- KInP2S7 [C2], pressurized to 2 GPa: r²SCAN+D3(BJ) calculated E_gap 2.47 eV
- GaBiSe2Te [P3m1], biaxial ε∥ = -0.8%, (0001) plane: DFT-LDA electronic density of states near the Fermi level (within about 0.2 eV) 0.111 states/eV per atom, energy relative to the unstrained structure 1.040 meV/atom, mean in-plane normal stress in the tension-positive convention -0.786 GPa
- Ti4FeC2N3 [R3m]: TM electronic density of states near the Fermi level (within about 0.2 eV) 0.192 states/eV per atom
- Ni4AuIn [C2/m], at 2.5 GPa: r²SCAN lattice parameter along the a axis 8.554 Å, lattice parameter b 3.498 Å, cell parameter along the c axis 5.461 Å, density ρ 11.71 g/cm3, mean nearest-neighbour distance 2.543 Å, shortest Au–neighbor distance in the first coordination shell 2.616 Å
- Ti4InGaC2 [R-3m]: r²SCAN volume 14.3 Å^3/atom
- Ag2CoNiAl4 [P4mm]: r²SCAN ΔHf -0.31 eV per atom
- NbPt [P4/nmm], on the lattice of NbCu: MS-B86bl calculated E_gap 0.00 eV; vs lab value: unstrained NbPt (phase not stated): band gap 0 eV (a metal, no gap)
- Li2BaCrO4 [I-42m], spins up-up-down-down: r²SCAN+SOC net magnetic moment μ 0.00 μB/atom
- Mg6Te5Se [C2/m], uniaxial [010] strain of -1.2%: HSE largest Mg–ligand distance in the first coordination shell 3.049 Å, average strain perpendicular to the loading direction 0.277 %
- MgHgZnS3 [Imm2]: HLE17 electron effective mass 0.25 mₑ
- TiSHCl [R3m]: PBEsol+DMFT calculated E_gap 1.28 eV
- Ag2CdGeS2Se2 [Fmm2]: SevenNet-0 (machine-learned potential) bulk modulus B 46 GPa
- GeCN2 [P6_3/mmc]: GGA-PBEsol volume 13.2 Å^3/atom
- BaBiPO6 [P312]: r²SCAN density ρ 5.967 g/cm3, mean nearest-neighbour distance 1.881 Å, lattice parameter along the a axis 5.157 Å, cell parameter along the c axis 5.719 Å, mean P-site bond distance (CN = 6) 1.732 Å
- HfMo2S8 [P-3m1]: sX-LDA (remark: doubtful) electron effective mass 0.66 mₑ
- Rh4CoSi2 [R-3m], spins parallel: r²SCAN+SOC calculated E_gap 0.00 eV
- N [C2/c], pressurized to 4 GPa: HSE06+D3 lattice parameter along the a axis 5.595 Å, lattice parameter b 3.573 Å, cell parameter along the c axis 6.354 Å, density ρ 1.559 g/cm3, mean nearest-neighbour distance 1.101 Å, shortest N–neighbor distance in the first coordination shell 1.101 Å; vs lab value: N2 (solid) at ambient pressure: density 1026 kg/m³, or 1.026 g/cm³ (21 K)
- Ni2Ir4GaAl [P4/mmm]: GGA-PBEsol isotropic aggregate VP 4.855 km s⁻¹, transverse sound velocity vt of the polycrystalline aggregate 2.302 km s⁻¹, Debye temperature derived from elastic moduli 328.1 K
- BaPdP [P6_3/mmc]: HSE (remark: doubtful: it includes the strain energy of another functional's geometry) ΔHf -1.07 eV per atom
- CS2 [P42/mnm], at 2 GPa: rVV10 (remark: doubtful) direction-averaged hole mass mh (harmonic mean) 0.748 mₑ
- Cs2MgZnAg2S4 [C222]: SevenNet-0+D3(BJ) (machine-learned potential) volume 25.9 Å^3/atom
- KBiSe2 [P4/mbm]: HSE calculated E_gap 0.00 eV; vs lab value: KBiSe2 (R-3m): band gap 1.09 eV (powder, diffuse reflectance)
- Ta4Ir5P5 [I-4]: GGA-PBEsol calculated E_gap 0.85 eV
- YAuO2 [P6_3/mmc], uniaxial [11-20] strain of -3%: SCAN direction-averaged hole mass mh (harmonic mean) 0.664 mₑ, energy relative to the unstrained structure 6.736 meV/atom, longitudinal stress in uniaxial tension (+) or compression (−) -4.366 GPa
- Hf4NbS8Te2 [P3m1]: r²SCAN+rVV10 bulk modulus B 37 GPa
- Ba2MnWO6 [Fm-3m], at 10 GPa: PBEsol+DMFT largest long-lived d-shell local moment in the paramagnetic state 4.758 μB, maximum instantaneous local moment of a d shell 4.783 μB
- K2H4SnS2O10 [P-1]: HSE calculated smallest valence-to-conduction band gap at the same k-point 4.847 eV
- CoNiAgCu [Pmm2], uniaxial [001] strain of -0.5%: GGA-PBEsol volume 12.3 Å^3/atom
- chalcopyrite CuAlSe2 [I-42d], +0.5% uniaxial strain along [001]: r²SCAN electron effective mass 0.15 mₑ
- Sc4S3 [Cmmm], biaxial ε∥ = -1.5%, (001) plane: PET-OMat-S (machine-learned potential) volume 18.9 Å^3/atom
- Zn5Cu [P4/mmm]: GGA-PBEsol density ρ 7.993 g/cm3, mean nearest-neighbour distance 2.634 Å, lattice parameter along the a axis 2.692 Å, cell parameter along the c axis 11.19 Å, mean Zn-site bond distance (CN = 12) 2.687 Å
- SeOH2 [Pca2_1]: rev-vdW-DF2 (remark: doubtful) direction-averaged hole mass mh (harmonic mean) 3.534 mₑ